First-principles data

According to PBE, K$_{5}$Ca$_{2}$P$_{3}$ [#139] has a cell parameter a of 5.163 Å, a c-axis length of 23.93 Å, a D$_{calc}$ of 1.919 g/cm3, a mean nearest-neighbor separation of 3.238 Å and an average nearest-neighbor distance around Ca (CN = 4) of 2.947 Å.
At the PBE level, LiNbS$_{3}$ [#161] (remark: without LO-TO splitting) shows a top zone-centre optical mode of 437 cm⁻¹.
According to LDA, Ba2SrSi6 [C2/m] (remark: doubtful: it includes the strain energy of another functional's geometry) has an E$_{form}$ of -0.50 eV atom⁻¹.
According to LDA, a substitutional As impurity at the Ge site (site 4 of 4) in Ge$_{2}$Si$_{5}$ [#44] (1-in-8 replacement) (remark: doubtful: it includes the strain energy of another functional's geometry) has a substitutional energy of 0.39 eV.
At the WC level, PtCu$_{4}$Al$_{2}$ [#160] shows a density of states within about 0.4 eV of the Fermi energy of 0.343 states/eV per atom.
According to PBEsol, a (001)-oriented Ru$_{2}$GeSi surface [#4] (4.8-Å-thick slab) has a mean nearest-neighbor separation of 2.428 Å, a slab thickness d between the centres of the outermost atoms of 3.676 Å and a smallest interatomic separation of 2.373 Å.
At the PBEsol0 level, Al$_{3}$GaP$_{3}$As [#38] shows a computed electronic band gap of 2.55 eV.
At the rev-vdW-DF2 level, an ultrathin sheet of BN [#42] (5-layer stack) shows an ionization energy of 6.04 eV.
At the PBEsol level, Ga$_{2}$AlP$_{2}$As [#8] shows a computed electronic band gap of 1.35 eV.
According to PBEsol, a neutral O interstitial defect in PdTe$_{2}$ [#164] (supercell size: 27 atoms) has a density of states within about 0.4 eV of the Fermi energy of 0.437 states/eV per atom.
According to optB86b-vdW, a (100)-oriented tetragonal CsO$_{2}$ surface (4.5-Å-thick slab) (remark: doubtful: it includes the strain energy of another functional's geometry) has a surface energy γ of 0.30 J/m².
According to PBE, MgZnO2 [Ama2] has a computed largest gap near E$_{F}$ of 1.874 eV and a computed occupied-unoccupied gap of 1.874 eV. Experiment gives Mg0.5Zn0.5O (alloy) a band gap of 4.5 eV (film).
According to PBEsol, a substitutional Ag impurity at the Cu site (site 1 of 7) in CaHfCu$_{7}$Hg$_{3}$ [#6] (doped with 14.3% silver) has a density of states within about 0.4 eV of the Fermi energy of 0.481 states/eV per atom.
At the LDA level, a (110)-oriented bcc Fe surface (9.9-Å-thick slab) (remark: doubtful: it includes the strain energy of another functional's geometry) shows a surface energy γ of 3.33 J/m². Experiment gives Fe (Im-3m) a mean surface energy of 2 J/m² (rounded value).
According to vdW-DF2, a (100)-oriented orthorhombic CoP surface (7.5-Å-thick slab) has a density of states within about 0.2 eV of the Fermi energy of 0.797 states/eV per atom.
According to PBE, a (11$\bar{2}$0)-oriented TaNbCN surface [#156] (7.5-Å-thick slab) has a surface energy γ of 2.71 J/m².
At the HSE06 level, a (110)-oriented rocksalt MgO surface (10.5-Å-thick slab) shows a computed lowest direct bandgap of 3.426 eV. In experiments on bulk MgO (Fm-3m), the band gap is 7.8 eV.
According to MACE-MPA-0 (machine-learned potential), a neutral Si vacancy (site 1 of 2) in ScSi$_{2}$TaO$_{8}$ [#119] (supercell size: 36 atoms, reference: pure elements) has a defect formation energy of 11.84 eV.
According to rev-vdW-DF2, a substitutional As impurity at the Sb site in rhombohedral SbI$_{3}$ [#148] (1-in-8 replacement) has a substitutional energy of 0.62 eV.
According to WC, Ba2ZnMoO6 [Fm-3m] (remark: doubtful: it includes the strain energy of another functional's geometry) has an E$_{form}$ of -2.54 eV atom⁻¹.
At the PBEsol level, a neutral O vacancy (next to 1 Ge, 1 Si and 1 Sn) in Sn2SiGeO8 [Immm] (24-atom cell, from the pure elements) shows a defect formation energy of 3.89 eV.
According to PBEsol, a (001)-oriented MnSe$_{2}$ surface [#205] (5.8-Å-thick slab) (remark: not the ground state) has a net spin moment of 1.01 μB/atom.
According to PBE, Ag substituting for Os in Os [P63/mmc] (under +1.5% of biaxial strain in the (0001) plane, 2.78% Ag) has a density of states within about 0.4 eV of the Fermi energy of 0.587 states/eV per atom.
According to r2SCAN+rVV10, a (110)-oriented WCoCuAl surface [#99] (3.9-Å-thick slab) (remark: doubtful: it includes the strain energy of another functional's geometry) has a surface energy γ of 2.27 J/m².